Computed values

rock-salt CrN in Fm-3m
functional: vdW-DF-cx
Cr spin magnetic moment ms: 1.96 Bohr magnetons
measured: ordered moment = 2.4 μB (for Cr, in the orthorhombic phase below the Néel point, by neutron diffraction)

1T-CrTe2
functional: rVV10
Cr spin magnetic moment ms: 2.68 Bohr magnetons